Calculated properties

Compound  Space group  System  Functional  Remark  Result  lab value
NbCd3  Pm-3m  -  WC  -  elastic modulus C44 72.25 GPa; Hill-averaged Poisson ratio 0.289; longitudinal sound speed in the polycrystalline material 4.439 km s⁻¹; polycrystalline transverse sound velocity 2.418 km s⁻¹; Debye temperature (elastic) 300.9 K  -
Ga7P5As2  I-4m2  -  MACE-MPA-0+D3(BJ) (machine-learned potential)  -  elastic modulus C44 53.24 GPa; Hill-averaged Poisson ratio 0.287; estimated Vickers hardness (empirical correlation) 6.193 GPa; longitudinal sound speed in the polycrystalline material 5.535 km s⁻¹; polycrystalline transverse sound velocity 3.023 km s⁻¹; Debye temperature (elastic) 364.1 K  -
Ba2Pd2TeSeO12  C2  -  HSE03  -  theoretical energy band gap 3.09 eV  -
La3Al15Ge5O37  Cc  -  SCAN+rVV10  doubtful: it includes the strain energy of another functional's geometry  formation enthalpy -3.02 eV atom⁻¹  -
Sr4Al2C  I4_1/amd  -  AM05  -  theoretical energy band gap 0.00 eV  -
BiOF  R-3m  shear strain of +1.5% between the [1-100] and [0001] directions  HSE06+D3  -  mean nearest-neighbour (NN) spacing 2.302 Å; minimum first-shell distance around F 2.485 Å; longest F–X distance (X = first-shell neighbor) 3.006 Å  -
brookite TiO2  Pbca  -  PBEsol  -  volume per atom 10.7 Å^3/atom  volume 10.72 Å³/atom (diffraction)
Zr4GaSi  I422  pressure: 1.5 GPa  HSE12  -  theoretical energy band gap 0.00 eV  -
TiSe2  P6_3/mmc  -  GFN1-xTB (tight binding)  doubtful: it relaxed to a cell whose proportions differ from the given one's by over 8%  theoretical energy band gap 0.00 eV  TiSe2 (1T, normal state (1x1x1), P-3m1): band gap 0.08 eV (300 K, ARPES)
PtTl2F6  P-3m1  -  r2SCAN  -  bulk modulus K 35 GPa  -
ordered ZnSe0.2Te0.8  I-4  -  GW (G0W0@r2SCAN)  -  theoretical energy band gap 2.37 eV  -
Pb4Cd2TeSSe4  C2  -1.6% biaxial strain in the (100) plane  HSE06  -  a-axis length 7.563 Å; b lattice parameter 12.58 Å; unit-cell parameter c 7.334 Å; crystal density 7.750 g/cm^3; mean nearest-neighbour (NN) spacing 2.875 Å; minimum first-shell distance around Se 2.749 Å  -
C2CuN2Se2  C2/m  pressure: 1 GPa  r2SCAN+D4  -  near-EF spin polarization -9.56 %  -
ZnInGeAs3  Cm  +3% biaxial strain in the (001) plane  r2SCAN  -  density of states N(E) averaged over approximately EF ± 0.2 eV 0.026 states/eV per atom; E(ε) − E(0) 14.84 meV per atom; mean in-plane stress σ∥ (positive = tensile) 3.144 GPa  -
ordered Zn0.5Cd0.5Te  P-4m2  uniaxial [110] strain of +3%, laterally clamped  LDA  -  hole effective mass (harmonic mean over directions) 0.127 m_e  -
InBPSb  P3m1  -  SevenNet-0 (machine-learned potential)  -  formation enthalpy 0.19 eV atom⁻¹  -
Al6N2P3As  P3m1  -  PBEsol  -  reflectivity at 589 nm 26.99 %; n at 589 nm 3.157; optical constant k at λ = 589 nm 0.127; n at 193 nm 1.772; optical constant k at λ = 193 nm 2.527  -
RhIn2  Fm-3m  -  r2SCAN  -  formation enthalpy -0.40 eV atom⁻¹  -
Cu5Si  C2/m  using the Cu5Ge cell parameters  vdW-DF2  -  density of states N(E) averaged over approximately EF ± 0.2 eV 0.330 states/eV per atom  -
NbCr6Mo  P4/mmm  +1.12% shear strain between [100] and [001]  PET-OMat-S (machine-learned potential)  -  E(ε) − E(0) 0.405 meV per atom; shear stress 0.876 GPa  -
Li2Ba2AsBi  P-6m2  -  LDA  -  hole effective mass (harmonic mean over directions) 0.218 m_e  -
Mg2Hg3S5  I-4m2  -  WC  -  formation enthalpy -0.87 eV atom⁻¹  -
HfNb2MoS8  Imm2  -  GAM  -  density of states N(E) averaged over approximately EF ± 0.4 eV 0.637 states/eV per atom  -
Al2F3  C2/m  -  HSE06  doubtful  theoretical lowest direct band-gap energy E_dir 0.901 eV  -
ordered Sr0.5Ca0.5PdO3  Amm2  ε_[010] = -1.6%, uniaxial  PBEsol  doubtful  effective mass of electrons 1.12 m_e  -
C4H5BrClN3  P-1  +1.5% biaxial strain in the (001) plane  PET-OMAD-S+D3(BJ) (machine-learned potential)  doubtful: the cell isn't fully relaxed  E(ε) − E(0) 0.701 meV per atom; mean in-plane stress σ∥ (positive = tensile) 0.500 GPa  -
Co4CuAl3  P4mm  -  r2SCAN  -  density of states N(E) averaged over approximately EF ± 0.2 eV 0.294 states/eV per atom; near-EF spin polarization -0.87 %; highest spin moment of any atom 2.167 μB  -
Sn2TeSe6  P-31m  -  TASK  -  effective mass of electrons 0.47 m_e  -
Sr2CaRhS6  P2_1/c  -  optB88-vdW  -  volume per atom 22.9 Å^3/atom  -
Ga2Al5P7  R3m  -  PBEsol  -  volume per atom 20.4 Å^3/atom  -
Na4CdAs2  R-3m  (0001) in-plane biaxial strain of +2.4%, no out-of-plane cell relaxation  evGW0@r2SCAN  -  theoretical lowest direct band-gap energy E_dir 1.506 eV  -
BaMgNi5P2  P4/mmm  ε_[110] = -0.5%, uniaxial  r2SCAN  -  volume per atom 15.5 Å^3/atom  -